DFT results

BLYP gives cubic Au2Pb (Fm-3m) a DOS near EF (about ±0.2 eV) of 0.432 states/eV per atom and an avg. Fermi velocity vF of 7.349 10⁵ m/s.
r2SCAN meta-GGA predicts that tetragonal Sr4CaZn (P4/mmm) (biaxially strained by -1.2% in the (001) plane) has a DOS near EF (about ±0.2 eV) of 1.154 states/eV per atom, an E(ε) − E(0) of 1.079 meV atom⁻¹ and a mean in-plane normal stress in the tension-positive convention of -0.350 GPa.
HSEsol predicts that UPtGa5 (P4/mmm) (remark: doubtful: the cells may be in different spin or electronic states, so their differences needn't come from the stated change) has a DOS near EF (about ±0.2 eV) of 0.281 states/eV per atom.
As measured, NbSi2 (P6422) has a shear modulus of 153.2 GPa (single crystal, resonant ultrasound spectroscopy), a Young's modulus of 362.8 GPa (single crystal, resonant ultrasound spectroscopy), a C11 of 380.2 GPa (single crystal, resonant ultrasound spectroscopy), a C12 of 75.9 GPa (single crystal, resonant ultrasound spectroscopy) and a C13 of 88.3 GPa (single crystal, resonant ultrasound spectroscopy). DFT (PBEsol) gives hexagonal NbSi2 a DOS near EF (about ±0.2 eV) of 0.391 states/eV per atom, a polycrystalline shear modulus in the Voigt-Reuss-Hill approximation of 149.5 GPa, a Hill-averaged Young's modulus of 354.4 GPa, an elastic constant C11 of 373.7 GPa, an elastic constant C12 of 75.75 GPa and an elastic constant C13 of 82.81 GPa.
BLYP predicts that rhombohedral V2AlC (R-3m) has a DOS near EF (about ±0.2 eV) of 0.865 states/eV per atom and an avg. Fermi velocity vF of 2.374 10⁵ m/s.
DFT (PBEsol) predicts that Rh2CoNiAl4 (P4mm) has a DOS near EF (about ±0.2 eV) of 0.428 states/eV per atom, a degree of spin polarisation around EF of 9.78 % and a largest single-site spin moment (m_max) of 0.333 μB.
WC predicts that a two-dimensional crystal of VOCl (biaxial strain ε∥ = +1.2%) has a DOS near EF (about ±0.2 eV) of 0.859 states/eV per atom, a degree of spin polarisation around EF of 100 % and a largest single-site spin moment (m_max) of 1.522 μB.
LDA+U+SOC gives tetragonal EuMg2Ge2 (I4/mmm) a DOS near EF (about ±0.2 eV) of 0.413 states/eV per atom, a largest single-site spin moment (m_max) of 6.717 μB and a maximum absolute local orbital moment of 0.025 μB.
HSE06 hybrid DFT gives hexagonal Y3IrAl3SnGe (P-6) (under uniaxial strain of +1.5% in the [11-20] direction) a DOS near EF (about ±0.2 eV) of 0.208 states/eV per atom, an E(ε) − E(0) of 1.816 meV atom⁻¹ and an axial stress under uniaxial loading (tensile positive) of 1.880 GPa.
DFT-LDA gives tetragonal Ta2Mn3Al (P4/mmm) (biaxially strained by -3.6% in the (110) plane) a DOS near EF (about ±0.2 eV) of 0.927 states/eV per atom, a degree of spin polarisation around EF of -54.45 % and a largest single-site spin moment (m_max) of 0.729 μB.
DFT-LDA gives TiCoNi2 (P4/mmm) a DOS near EF (about ±0.2 eV) of 0.947 states/eV per atom, an avg. Fermi velocity vF of 1.915 10⁵ m/s, a degree of spin polarisation around EF of -37.01 % and a largest single-site spin moment (m_max) of 0.391 μB.
SOGGA predicts that TaRh (Cmmm) (remark: doubtful: the average over energy may be far from the value at the Fermi level itself, and can even change the other way) has a DOS near EF (about ±0.2 eV) of 0.812 states/eV per atom.
r²SCAN+rVV10 gives hexagonal Mo2AlN (P63/mmc) a DOS near EF (about ±0.2 eV) of 0.652 states/eV per atom.
DFT-LDA gives cubic ErZrCo2 (Fm-3m) a DOS near EF (about ±0.2 eV) of 6.923 states/eV per atom, an avg. Fermi velocity vF of 0.464 10⁵ m/s and a largest single-site spin moment (m_max) of 0.013 μB.
MVS gives orthorhombic Fe4PtNi (Cmmm) (biaxially strained by +0.8% in the (001) plane) a DOS near EF (about ±0.2 eV) of 0.854 states/eV per atom, a degree of spin polarisation around EF of -68.46 % and a largest single-site spin moment (m_max) of 2.947 μB.
r²SCAN+SOC gives tetragonal ordered InAlAs0.5P2.5 (I-4m2) a DOS near EF (about ±0.2 eV) of 0.089 states/eV per atom.
LAK gives rhombohedral ordered AlSb0.8As0.2 (R-3m) a DOS near EF (about ±0.2 eV) of 0.417 states/eV per atom.
r2SCAN meta-GGA predicts that hexagonal CeAgCd (P-62m) (lattice fixed to that of CeCuCd) has a DOS near EF (about ±0.2 eV) of 1.538 states/eV per atom.
DFT (PBEsol) predicts that monoclinic NiIr2Se4 (C2/m) (under uniaxial strain of -0.8% in the [001] direction) has a DOS near EF (about ±0.2 eV) of 0.700 states/eV per atom, an E(ε) − E(0) of 0.312 meV atom⁻¹ and an axial stress under uniaxial loading (tensile positive) of -0.739 GPa.
r²SCAN+D3(BJ) gives hexagonal HfTe2 (P63mc) a DOS near EF (about ±0.2 eV) of 0.190 states/eV per atom.
WC predicts that A15 V3Pt (Pm-3n) has a DOS near EF (about ±0.2 eV) of 1.418 states/eV per atom.
optPBE-vdW gives rhombohedral NiZn2Cu4 (R3m) a DOS near EF (about ±0.2 eV) of 0.430 states/eV per atom.
rMS-RPBEl gives monoclinic Cr2W5 (C2/m) (biaxially strained by +2.4% in the (010) plane) a DOS near EF (about ±0.2 eV) of 0.519 states/eV per atom.
r2SCAN meta-GGA gives Hf2Pd3Au4 (C2/m) (+1.6% uniaxial strain along [010]) a DOS near EF (about ±0.2 eV) of 0.314 states/eV per atom, an E(ε) − E(0) of 1.443 meV atom⁻¹ and an axial stress under uniaxial loading (tensile positive) of 1.651 GPa.